Calculated properties

In experiments on In0.5Ga0.5N (alloy, wurtzite, P63mc), the band gap is 1.75 eV (film, 295 K, optical absorption). Within PBEsol0, InGaN2 [Pmn21] is found to have a computed minimum vertical band gap of 2.030 eV.
Ba2LaRuSe6 [R-3] (at 1.5 GPa) was studied in PBEsol, where its computed E_gap equals 0.00 eV.
Experiment gives unstrained GaP (zinc blende, F-43m) a highest zone-centre phonon of 367 cm⁻¹ (Raman spectroscopy). gallium phosphide (at the lattice parameters of InP) was studied in PET-MAD-S 1.6 (machine-learned potential) (remark: without LO-TO splitting), where its highest phonon wavenumber at q = 0 (without LO–TO splitting) equals 263 cm^-1.
Within PW91, WSi2 [P6/mmm] is found to have a density of states within about 0.2 eV of the Fermi energy of 0.432 states/eV per atom and an average Fermi velocity of 7.858 10⁵ m/s.
γ-indium monoselenide [R3m] (+2% [11-20] uniaxial strain, lateral dimensions fixed) was studied in PBE+D3, where its elastic strain energy equals 2.294 meV per atom and its applied uniaxial stress (σ > 0 for tension) equals 1.195 GPa.
MgZn2O3 [Cmc21] (ε_biax = +3% in the (001) plane) was studied in rigid-ion Morse (force field), where its elastic strain energy equals 6.843 meV per atom and its half-trace of the in-plane stress tensor (compression negative) equals 0.660 GPa.
Within PBEsol, In2AlP2As [Imm2] (-3% [010] uniaxial strain, lateral dimensions fixed) (remark: doubtful) is found to have an average high-frequency dielectric constant of 10.61 and a directionally averaged long-wavelength refractive index of 3.257.
Within PBEsol, Li3N [P6/mmm] (remark: doubtful) is found to have an average electron effective mass of 0.31 m0.
ScTaSe2Te2 [P3m1] (uniaxially strained by +1% along [11-20]) was studied in rev-vdW-DF2 (remark: doubtful: the k-mesh, or the interpolation on it, may be too coarse), where its density of states within about 0.2 eV of the Fermi energy equals 0.645 states/eV per atom.
CsCl-type AuLi was studied in PBE, where its density of states within about 0.2 eV of the Fermi energy equals 0.237 states/eV per atom, its C11 equals 54.50 GPa, its C12 equals 57.02 GPa and its C44 equals 38.47 GPa.
Within PBEsol, B19 TiPt [Pmma] (at the lattice parameters of MoPt) is found to have a density of states within about 0.2 eV of the Fermi energy of 0.986 states/eV per atom, an average Fermi velocity of 3.349 10⁵ m/s, an orientationally averaged unscreened plasma frequency of 5.066 eV and a (ρλ)_avg over directions of 8.468 10⁻¹⁶ Ω m².
Hf2WTiO8 [Pm] (-0.8% biaxial strain in the (001) plane) was studied in PW91, where its density of states within about 0.4 eV of the Fermi energy equals 0.346 states/eV per atom, its spin polarisation of the electronic states near the Fermi level equals 23.08 % and its largest single-site spin moment (m_max) equals 0.267 μ_B.
Fe3Si [Pm-3m] (on the lattice of Fe3Ge) was studied in PET-OMat-S (machine-learned potential) (remark: without LO-TO splitting), where its highest phonon wavenumber at q = 0 (without LO–TO splitting) equals 306 cm^-1.
Within SevenNet-l3i5 (machine-learned potential), CdZnS2 [P-4m2] (+1% biaxial strain in (110), no Poisson relaxation) is found to have an elastic strain energy of 1.871 meV per atom and a half-trace of the in-plane stress tensor (compression negative) of 1.271 GPa.
Within PBE, GeSi7C8 [P3m1] is found to have a mass density of 3.543 g/cm^3, a ⟨dNN⟩ of 1.901 Å, a unit-cell edge length a of 3.114 Å, a lattice parameter c of 20.39 Å and a mean distance between the germanium site and the 4 closest atoms of 1.953 Å.
In experiments on SrTiO3 (cubic perovskite), the smallest direct gap is 3.75 eV (Γ-Γ). SrTiO3 [P4mm] was studied in GW (G0W0@LDA), where its computed minimum vertical band gap equals 3.914 eV.